First-principles data

DFT-r2SCAN gives Ti4Al3Si (space group P4/mmm) an E_form of -0.48 eV atom⁻¹.

SCAN predicts that Sr3LaAlNb4SiO14 (space group #4) has an E_form of -3.12 eV atom⁻¹.

DFT-HSE06 gives Be5Al6Ge5As16 (space group P-4) an E_form of -0.36 eV atom⁻¹.

r²SCAN+rVV10 predicts that Cs3Ga2AlTe6 (space group #119) has an E_form of -0.86 eV atom⁻¹.

DFT-r2SCAN gives ScTi3Ru6Si2 (space group Immm) an E_form of -0.83 eV atom⁻¹.

DFT-r2SCAN predicts that Ni5Pt3 (space group Immm) has an E_form of -0.10 eV atom⁻¹.

DFT-r2SCAN predicts that Co17Ni12 (space group #217) has an E_form of 0.08 eV atom⁻¹.

DFT-PBEsol predicts that Zr7RhCdIn (space group P4/mmm) has an E_form of -0.30 eV atom⁻¹.

PBE0 gives Ca24Mg7PtO32 (space group C2/m) an E_form of -2.80 eV atom⁻¹.

DFT-PBEsol predicts that LaWSbO6 (space group #19) has an E_form of -2.37 eV atom⁻¹.

DFT-r2SCAN predicts that TiRe24Ga4 (space group I-43m) has an E_form of -0.04 eV atom⁻¹.

DFT-r2SCAN gives GdIn31O48 (space group #148) an E_form of -1.90 eV atom⁻¹.

r²SCAN+rVV10 predicts that Rb31Ga(BF4)2Br24Cl6 (space group #35) has an E_form of -2.20 eV atom⁻¹.

r²SCAN+U gives Er8WMo7O24 (space group P21/c) an E_form of -2.98 eV atom⁻¹.

DFT-r2SCAN predicts that Ir3O7 (space group #2) has an E_form of -0.78 eV atom⁻¹.

DFT-r2SCAN gives RbNa2Pd3P2 (space group #166) an E_form of -0.50 eV atom⁻¹.

DFT-HSE06 gives KAgGeF6 (space group P312) an E_form of -2.43 eV atom⁻¹.

r²SCAN+rVV10 gives Ca3Zr2Bi3 (space group #193) an E_form of -0.67 eV atom⁻¹.

r²SCAN+rVV10 predicts that xenotime-type HoAsO4 has an E_form of -2.71 eV atom⁻¹.

DFT-r2SCAN gives K2Mg2BiSb (space group P4mm) an E_form of -0.69 eV atom⁻¹.

DFT-r2SCAN gives NiCu3 (space group #65) an E_form of 0.06 eV atom⁻¹.

DFT-r2SCAN gives Bi2O3 (space group #137) an E_form of -1.27 eV atom⁻¹. In experiments on Bi2O3 (P21/c), the formation enthalpy is -573.9 kJ/mol.

DFT-r2SCAN predicts that Cs4SnSe4 (space group #62) has an E_form of -1.25 eV atom⁻¹.

DFT-r2SCAN predicts that GdLu7Mo12O48 (space group P1) has an E_form of -2.69 eV atom⁻¹.

DFT-r2SCAN gives YGa2 (space group #191) an E_form of -0.77 eV atom⁻¹. In the lab, YGa2 (P6/mmm) shows a formation enthalpy of -204.3 kJ/mol (powder, high-temperature direct synthesis calorimetry).

DFT-r2SCAN gives Sr3LuScO6 (space group #63) an E_form of -3.32 eV atom⁻¹.

DFT-r2SCAN gives W2Tc3 (space group #136) an E_form of 0.05 eV atom⁻¹.

DFT-r2SCAN gives HfAl2Si (space group #119) an E_form of -0.38 eV atom⁻¹.

DFT-r2SCAN predicts that TaMo2Sn (space group #129) (spin-paired calculation) has an E_form of 0.10 eV atom⁻¹.

DFT-r2SCAN predicts that Co16Al14SiB (space group #38) has an E_form of -0.47 eV atom⁻¹.

r²SCAN+U+rVV10 gives LiNi2ScO4 (space group #65) an E_form of -2.24 eV atom⁻¹.

r²SCAN+rVV10 gives SiO2 (space group #10) an E_form of -3.02 eV atom⁻¹. Experiment gives SiO2 (phase not stated) a formation enthalpy of -217.7 kcal/mol, or -3.147 eV/atom (298 K, crystalline).